Computed values

Formula, Space group, Case, Theory, Result, experiment
Ag2CdHfSe2Te2, Fmm2, -, DD-PBE0, calculated lowest direct bandgap 1.685 eV, -
BiSbS3, Pmn21, on the lattice of BiSbSe3, rVV10, calculated lowest direct bandgap 1.133 eV, -
Sn3SSe5, R3, -, HSE06+D3(BJ), calculated lowest direct bandgap 1.618 eV, "Sn3SSe5 (alloy, P-3m1): optical gap 1.41 eV (300 K, piezoreflectance)"
Ba2HfS4, I4/mmm, -1.5% biaxial strain in the (001) plane, DFT-HSE06, calculated lowest direct bandgap 1.483 eV, -
ZnMoN2, P63/mmc, -, SOGGA11, calculated lowest direct bandgap 1.638 eV, -
Pb4SSe2Te, R3m, -, DFT-PBEsol, calculated lowest direct bandgap 0.306 eV, -
Ga5AlP4As2, P3m1, -1% uniaxial strain along [11-20], DFT-HSE06, calculated lowest direct bandgap 1.667 eV; ΔE vs. the undeformed cell 0.858 meV per atom; applied uniaxial stress (σ > 0 for tension) -1.278 GPa, -
Cd3BeSe4, R3m, -, DFT-HSE06, calculated lowest direct bandgap 1.790 eV, -
SnNb2O6, C2/c, -3% biaxial strain in the (001) plane, DD-PBE0, calculated lowest direct bandgap 2.640 eV, -
zinc-blende SiGe, F-43m, -, GW (G0W0 from HSE06), calculated lowest direct bandgap 2.923 eV, -
Ga5PAs4, I-4m2, -, HSEsol, calculated lowest direct bandgap 1.511 eV, "GaP0.2As0.8 (alloy, F-43m): band gap 1.65 eV (300 K, direct, electroreflectance)"
ZnSeF, C2, +2.4% biaxial strain in the (001) plane, DD-RSH-CAM, calculated lowest direct bandgap 3.957 eV, -
SrSn2N2, R-3m, -, HSE06+D3(BJ), calculated lowest direct bandgap 1.625 eV, -
LaSc2Ga2N5, R-3m, -, DD-r2SCANH, calculated lowest direct bandgap 1.661 eV, -
Sn2Sc2Te5, P-3m1, -, rVV10, calculated lowest direct bandgap 0.629 eV, -
orthorhombic SnS, Pnma, "+2.4% biaxial strain in the (010) plane, other dimensions held", DFT-r2SCAN, calculated lowest direct bandgap 1.712 eV, "unstrained SnS (orthorhombic, Pnma): smallest direct gap 1.3 eV (approximate)"